{"compound": "Mo₂WTaP₄", "space_group": "#25", "method": "DFT (PBEsol)", "calculated Eg [eV]": 0.00}
{"compound": "HfSTe", "system": "atomically thin sheet, bilayer, parallel stacking, Te over S", "method": "MS2", "remark": "doubtful", "E_vac − EF [eV]": 4.88}
{"compound": "CdMg3S4", "space_group": "Cm", "method": "WC", "hole effective mass (harmonic mean over directions) [m_e]": 0.600}
{"compound": "NaAgIn2Se4", "space_group": "Pc", "system": "2 + 2 superlattice", "method": "DFT (PBEsol)", "calculated Eg [eV]": 0.37}
{"compound": "Al₂In₂SbAs₂P", "space_group": "#25", "system": "(1+1) SL", "method": "DFT (LDA)", "remark": "doubtful: it includes the strain energy of another functional's geometry", "E_form [eV/atom]": -0.25}
{"compound": "WS2", "space_group": "P63/mmc", "method": "GFN1-xTB (tight binding)", "remark": "doubtful", "electron effective mass [m_e]": 0.87}
{"compound": "VCsBr₃", "space_group": "#194", "expt.": "ordered moment = 1.87 μB (for V, neutron diffraction)", "method": "LDA+U", "remark": "not the ground state", "maximum local spin moment [μB]": 2.701}
{"compound": "MoSeTe", "space_group": "#187", "method": "MACE-MPA-0+D3(BJ) (machine-learned potential)", "compression modulus [GPa]": 48}
{"compound": "Ga₆As₄BiSb", "space_group": "#115", "system": "(1+1) SL", "method": "DFT (PBE)", "theoretical density [g/cm³]": 5.523, "average distance from each atom to its closest neighbor [angstrom]": 2.551, "a-axis length [angstrom]": 4.206, "length of lattice vector c [angstrom]": 17.82, "average distance from Bi to its 4 nearest neighbors [angstrom]": 2.711, "average distance from Sb to its 4 nearest neighbors [angstrom]": 2.645}
{"compound": "Ca₂Cs₂Br₃Cl₃", "space_group": "#164", "system": "(2+2) SL", "method": "BLYP", "hole effective mass (harmonic mean over directions) [m_e]": 1.372}
{"compound": "InS", "system": "atomically thin sheet, bilayer, one layer rotated by 180°, S directly above S", "method": "DFT (r2SCAN)", "ionization energy [eV]": 6.47}
{"compound": "Sn₂Ge₂SeSTe₂", "space_group": "#99", "system": "(2+2) SL", "method": "DFT (PBEsol)", "cell volume per atom [Å³ per atom]": 26.4}